r²SCAN gives Mg₆S₂Se₃Te (P3m1, No. 156) a formation enthalpy of -1.43 eV/atom.

r²SCAN gives CaB₆ (Pm3̄m, No. 221) (cell parameters taken from YB₆) a bulk modulus B0 of 175 GPa. Experiment gives unstrained CaB6 (Pm-3m) a bulk modulus of 170 GPa (powder, synchrotron XRD in a diamond anvil cell at room temperature).

r²SCAN gives SiO₂ (P6₂22, No. 180) ((101̄0) in-plane biaxial strain of +2.4%) (remark: doubtful) a reciprocal of the direction-averaged inverse hole effective mass of 2.562 mₑ and an energy difference ΔE with respect to the unstrained lattice of 10.48 meV per atom.

rSCAN predicts that rock-salt SrTe (Fm-3m) (-1.2% uniaxial strain along [001]) has a V/N of 37.4 Å3/atom.

PBEsol gives a sheet of WSe2 an E_vac − E_VBM of 5.14 eV.

PW91+SOC gives PbSn₂Si (P3m1, No. 156) (cell parameters taken from Sn₂GeSi) a theoretical band gap of 0.00 eV.

WC gives Bi₂NaRbF₈ (P2/m, No. 10) (remark: doubtful) an electron effective mass of 1.34 mₑ.

PET-OMat-S (machine-learned potential) predicts that GaScAlN₃ (P3m1, No. 156) has a V/N of 9.9 Å3/atom.

LDA predicts that NiSnNb2O8 (C2/m) has a net magnetic moment μ of 0.17 μB/atom.

PBEsol gives rock-salt NbC (Fm3̄m, No. 225) a V/N of 11.0 Å3/atom. Measurements on it find a volume of 11.16 Å³/atom (diffraction).

PBEsol gives fcc Ti a bulk modulus B0 of 114 GPa. Measurements on Ti (phase not stated) find a bulk modulus of 109 GPa (120 K).

PET-OMAD-S (machine-learned potential) gives AgAlO2 (P63/mmc) a V/N of 11.0 Å3/atom. In the lab, it shows a volume of 11.09 Å³/atom (diffraction).

PBEsol predicts that Li2Sb2O3Te3 (R3) has a density of states within about 0.2 eV of the Fermi energy of 0.101 states/eV per atom.

MACE-MPA-0+D3(BJ) (machine-learned potential) predicts that HfSnSSe3 (P3m1) (+1% biaxial strain in the (0001) plane) has a V/N of 25.1 Å3/atom.

PBEsol gives In3AlP4 (R3m) (+1% biaxial strain in the (0001) plane) a V/N of 24.4 Å3/atom.

PBE gives ordered Sc₀.₇₅Ga₀.₂₅N (C2/m, No. 12) a V/N of 11.1 Å3/atom.